DFT results

PBE predicts that Li4Tl2BiSb (space group R-3m, rhombohedral) has a volume of 22.6 Å³ per atom.
r²SCAN predicts that PdAuHg (space group P4mm, tetragonal) has a volume of 17.6 Å³ per atom.
r2SCAN+rVV10 predicts that Sr2MnO3(OH) (space group P21, monoclinic) has a volume of 12.2 Å³ per atom.
r²SCAN predicts that RbPaF6 (space group Fm-3m, cubic) has a volume of 29.6 Å³ per atom. Experiment gives RbPaF6 (Cmme) a volume of 17.73 Å³/atom (diffraction).
r²SCAN gives TlPbCr3Se6 (space group C2) a volume of 24.1 Å³ per atom.
PBE gives ordered ZrGe0.5Si0.5 (space group P21/m, monoclinic) a volume of 18.4 Å³ per atom.
HSE06 gives RbYS2 (space group R3m, rhombohedral) a volume of 27.5 Å³ per atom. In experiments on RbYS2 (R-3m), the volume is 26.95 Å³/atom (302 K, diffraction).
PBE gives stannite-type copper cobalt tin sulphide a volume of 19.7 Å³ per atom. As measured, it has a volume of 19.63 Å³/atom (diffraction).
r²SCAN gives Ba4O3F2 (space group C2/m, monoclinic) a volume of 23.4 Å³ per atom.
r2SCAN+rVV10 gives niobium dioxide fluoride (space group Amm2, orthorhombic) a volume of 15.3 Å³ per atom.
PBE gives NaBi3O4I2 (space group Cmcm) a volume of 22.3 Å³ per atom.
r²SCAN predicts that Pr6Fe13Pd (space group I4/mcm, tetragonal) has a volume of 18.9 Å³ per atom.
r2SCAN+U gives Fe4F11 (space group P1) a volume of 14.6 Å³ per atom.
r2SCAN+rVV10 predicts that CsBCl4 (space group Pnma, orthorhombic) has a volume of 27.8 Å³ per atom.
HSE06 gives Rb2TlLu2F9 (space group P-3m1) a volume of 20.1 Å³ per atom.
r2SCAN+U predicts that Al2VO4 (space group Imma, orthorhombic) has a volume of 9.6 Å³ per atom.